First-principles data

## In₂GeTe (I-42d, tetragonal), (001) biaxial strain, ε = +0.8%
DFT-r2SCAN results
remark: without LO-TO splitting
highest optical phonon frequency at Γ: 240 cm⁻¹

## WN₂ (P-6m2, hexagonal)
DFT-r2SCAN results
remark: without LO-TO splitting
highest optical phonon frequency at Γ: 1083 cm⁻¹

## V₂GeSn (Pmm2, orthorhombic)
DFT-r2SCAN results
remark: without LO-TO splitting
highest optical phonon frequency at Γ: 302 cm⁻¹

## Hg3Zn5S5Se3 (P3m1)
DFT-HSE06 results
theoretical min. direct gap: 0.761 eV
hole effective mass m_h* harmonically averaged over directions: 0.386 m₀

## Ca₂O₂Cl₃ (C2/m, monoclinic), [100] axis strained by -3%, remaining dimensions unchanged
DFT-HSE06 results
lowest zone-center optical phonon frequency (negative if imaginary): 86.31 cm⁻¹

## CaF₂ (P4₂/mnm, tetragonal)
DFT (LDA) results
theoretical min. direct gap: 6.794 eV
lab value: CaF2 (Fm-3m): smallest direct gap = 12.1 eV (far-UV reflectance)

## Sr2Pd3In (R-3m), on the lattice of Ca2Pd3In
HSEsol results
remark: without LO-TO splitting
highest optical phonon frequency at Γ: 249 cm⁻¹

## Mg2ZnO3 (P-6m2)
DFT-HSE06 results
theoretical min. direct gap: 4.086 eV

## ZrRhAs (F-43m)
DFT (LDA) results
average electron effective mass: 0.31 m₀

## MgZnTe₂ (I-42d, tetragonal)
DFT (LDA) results
remark: without LO-TO splitting
highest optical phonon frequency at Γ: 274 cm⁻¹

## matlockite-type BaFCl (P4/nmm, tetragonal)
vdW-DF-cx results
theoretical band gap: 5.84 eV

## CsHS (P21/m), -1% biaxial strain in the (010) plane
DFT-HSE06 results
theoretical min. direct gap: 4.283 eV